First-principles data

SrMnSiO5 (space group Cmce)
functional: r2SCAN+U
formation energy: -2.77 eV atom⁻¹

SrCuO2 (space group P42/mmc)
functional: r2SCAN+U
shear modulus: 53 GPa
E-modulus: 140 GPa

Heusler TiFe₂Si
functional: r²SCAN
formation energy: -0.53 eV atom⁻¹

AgMg₃Sb₃ (space group P-6m2)
functional: r2SCAN+rVV10
cell volume per atom: 23.9 Å³/atom

CdSeO₄ (space group Cmcm)
functional: r2SCAN+rVV10
mass density: 5.07 g cm⁻³
formation energy with respect to competing phases: -31 meV/atom
atomisation energy per atom: 3.60 eV atom⁻¹

Bi₂GeS₅ (space group P2₁/c)
functional: r2SCAN+rVV10
formation energy: -0.41 eV atom⁻¹

FeCuSe₂ (space group P1)
functional: r2SCAN+rVV10
shear modulus: 19 GPa
E-modulus: 54 GPa

Mn₂Ta Laves phase
functional: r²SCAN
mass density: 11.30 g cm⁻³
formation energy with respect to competing phases: -8 meV/atom
atomisation energy per atom: 4.90 eV atom⁻¹
DOS at EF: 0.78 per eV per atom

LaAlB₂O₆ (space group C2/c)
functional: r2SCAN+rVV10
cell volume per atom: 11.6 Å³/atom

CrGa₂O₅ (space group C2/m)
functional: r2SCAN+U
cell volume per atom: 10.1 Å³/atom

MoBeO₄ (space group P-1)
functional: r2SCAN+rVV10
formation energy: -2.37 eV atom⁻¹

LiAg2Cl3 (space group P-3m1), (01-11) surface
functional: r²SCAN
E_surf: 0.24 J m⁻²

rhombohedral Sb2Se3 (space group R-3m)
functional: r2SCAN+rVV10
mass density: 5.87 g cm⁻³
formation energy with respect to competing phases: 17 meV/atom
atomisation energy per atom: 3.01 eV atom⁻¹
lab value: Sb2Se3 (Pnma): cohesive energy 2.82 eV per atom (heats of formation); Sb2Se3 (orthorhombic, Pnma): density 5.81 g/cm³

Zr6AlGe (space group P42)
functional: r²SCAN
remark: the magnetic order is undecided
magnetic moment per atom: 0.00 μB per atom

Co₄Fe₈V₃O₃₀P₃ (space group C2)
functional: r2SCAN+U
maximum atomic magnetic moment μ_max: 3.94 Bohr magnetons
energy change from FM to the most stable non-FM ordering: -71 meV per magnetic atom

CuO (space group P4₂/mmc)
functional: r2SCAN+U
cell volume per atom: 10.8 Å³/atom
lab value: CuO (C2/c): volume 10.11 Å³/atom (diffraction)

Al₂CdGeAs₄ (space group I-42m)
functional: r2SCAN+rVV10
mass density: 4.72 g cm⁻³
atomisation energy per atom: 3.50 eV atom⁻¹

MoFrO₃F (space group Cmm2)
functional: r2SCAN+rVV10
cell volume per atom: 16.9 Å³/atom

InSi₂Sb (space group P-3m1)
functional: r2SCAN+rVV10
cell volume per atom: 25.3 Å³/atom

NbCrYO₇ (space group P2₁/c)
functional: r2SCAN+rVV10
calculated VBM–CBM gap: 2.92 eV

NiVSi (space group Pnma), double counting: fixed, bands: pbesol, kelvin: 600
functional: PBEsol+DMFT at 600 K with a fixed double counting, paramagnetic
band gap of the paramagnetic state from DMFT: 0.0 eV
ratio of the DMFT effective mass to the band mass: 1.45
Sommerfeld constant per formula unit calculated within DMFT: 8.6 mJ/(mol K²)
largest dynamically screened local magnetic moment along a single axis in the paramagnetic phase (DMFT): 0.48 Bohr magnetons
maximum instantaneous local moment along a single axis (DMFT): 1.97 Bohr magnetons

MgGe₂Se₅ (space group P222₁)
functional: r2SCAN+rVV10
formation energy: -0.58 eV atom⁻¹

Mo₅Si₆O₂₇ (space group P-1)
functional: r2SCAN+rVV10
formation energy: -2.50 eV atom⁻¹

Pd5C3Bi (space group P312)
functional: r²SCAN
formation energy: -0.10 eV atom⁻¹